Simulation summary

crystal & space group & case & experiment & theory & remark & result \\
\hline
NbVAu2 & P4/mmm & - & - & r²SCAN & - & V/N 16.3 Å³/atom \\
C6 Hf1 Si5 & R3 & - & - & PET-OMAD-S (machine-learned potential) & - & isotropic shear modulus μ (Hill approximation) 122.0 GPa; Young's modulus (Voigt–Reuss–Hill average) 302.7 GPa; elastic constant C$_{11}$ 371.8 GPa; elastic constant C$_{12}$ 147.7 GPa; elastic constant C$_{13}$ 92.89 GPa; elastic constant C$_{33}$ 346.1 GPa \\
C3 Ta3 Ti2 W1 & P3m1 & - & - & DFT-LDA & - & V/N 12.8 Å³/atom \\
Pt1 Rh1 Ru2 & P2/m & - & - & SevenNet-l3i5 (machine-learned potential) & - & lowest Γ-point phonon frequency excluding acoustic modes (imaginary reported as negative) 37.57 cm^-1 \\
Nb8 Ni3 Ru1 & C2/m & - & - & HSE & - & ΔH$_{f}$ -0.08 eV/atom \\
beta-trisilicon tetranitride & - & sheared by +2.25% between the [0001] and [11-20] axes & unstrained Si3N4 (P63/m): highest zone-centre phonon 1047 cm⁻¹ (Raman) & HSE & without LO-TO splitting & top zone-centre optical mode 1078 cm^-1 \\
F1 Na2 Sb1 Sr1 & P4/mmm & - & - & PET-MAD-S 1.6 (machine-learned potential) & - & K$_{0}$ 40 GPa \\
Ir1 Si1 Ta1 & F-43m & - & - & WC & - & electron effective mass 0.25 m_0 \\